Computed values

| Formula | Symmetry | Case | Theory | Remark | Highest zone-center phonon [cm⁻¹] | measured |
|---|---|---|---|---|---|---|
| wurtzite BeTe | P63mc | - | AM05 | without LO-TO splitting | 528 | BeTe (F-43m): highest zone-centre phonon = 461 cm⁻¹ (film, Raman scattering) |
| Al1 Ga1 N2 | P3m1 | uniaxial [1-100] strain of +1% | PET-OMat-S+D3(BJ) (machine-learned potential) | without LO-TO splitting | 702 | - |
| 1T-SnSe2 | - | applied [1-100]–[0001] shear of +3.6% | LDA | without LO-TO splitting | 243 | - |
| B1 Hf1 | Fm-3m | fixed HfC cell | PET-OMAD-S (machine-learned potential) | without LO-TO splitting | 577 | - |
| B2 WMo | Pm-3m | - | rev-vdW-DF2 | without LO-TO splitting | 183 | - |
| Pt1 Ru5 | P-6m2 | - | PET-OMat-S (machine-learned potential) | without LO-TO splitting | 261 | - |
| Cu2VN2Br | P-6m2 | - | SevenNet-l3i5 (machine-learned potential) | without LO-TO splitting | 512 | - |
| Si1 Ti1 | Cmmm | uniaxial [001] strain of -1.2% | PBE | without LO-TO splitting | 360 | - |
| C1 O2 | P6_222 | - | r2SCAN+D3(BJ) | without LO-TO splitting | 1267 | C1 O2 (alpha-C1 O2 (cubic), Pa-3): highest zone-centre phonon = 2344 cm⁻¹ (film, 65 K, infrared transmission spectroscopy) |
| In1 Sb1 Se1 Te2 | R3m | - | PET-MAD-S 1.6+D3(BJ) (machine-learned potential) | without LO-TO splitting | 188 | - |
| As1 P1 S3 | C2/m | fixed AsPSe3 cell | optB88-vdW | without LO-TO splitting | 436 | - |
| Ba1 O2 Sn1 | P4mm | - | rev-vdW-DF2 | without LO-TO splitting | 316 | - |
| WMoS3Te | P3m1 | -1.5% biaxial strain in the (0001) plane | PET-OMat-S+D3(BJ) (machine-learned potential) | without LO-TO splitting | 454 | - |
| Al1 Ga1 La2 O6 | P4/mmm | - | MACE-MPA-0 (machine-learned potential) | without LO-TO splitting | 649 | - |
| Mg6 S2 Se3 Te1 | P3m1 | - | PET-OMAD-S+D3(BJ) (machine-learned potential) | without LO-TO splitting | 378 | - |
| Hf1 P2 Sr1 | R-3m | external pressure of 1 GPa | PBEsol | without LO-TO splitting | 330 | - |
| Se1 Sn3 Te2 | P-3m1 | under biaxial strain of -2.25% in the (0001) plane | PBEsol | without LO-TO splitting | 146 | - |
| B2 ScAl | Pm-3m | under biaxial strain of +3% in the (111) plane | PBEsol | without LO-TO splitting | 289 | - |
| Al2 Cu1 Ni1 | Fm-3m | - | PBE | without LO-TO splitting | 302 | - |
| half-Heusler TaFeSb | - | - | r2SCAN | without LO-TO splitting | 275 | - |
| inverse perovskite Ca3SnO | - | uniaxial [001] strain of +1.5% | LDA | without LO-TO splitting | 332 | - |
| Pb2TiSnO6 | P4/mmm | - | MACE-MPA-0 (machine-learned potential) | without LO-TO splitting | 704 | - |
| Ge1 Si3 | R3m | under biaxial strain of +2% in the (0001) plane | PBEsol | without LO-TO splitting | 474 | Si0.75Ge0.25 (diamond-type random alloy, Fd-3m): highest zone-centre phonon = 502 cm⁻¹ (film, 300 K, Raman scattering) |
| ZrGeSi2O8 | C2 | - | MACE-MPA-0+D3(BJ) (machine-learned potential) | without LO-TO splitting | 998 | - |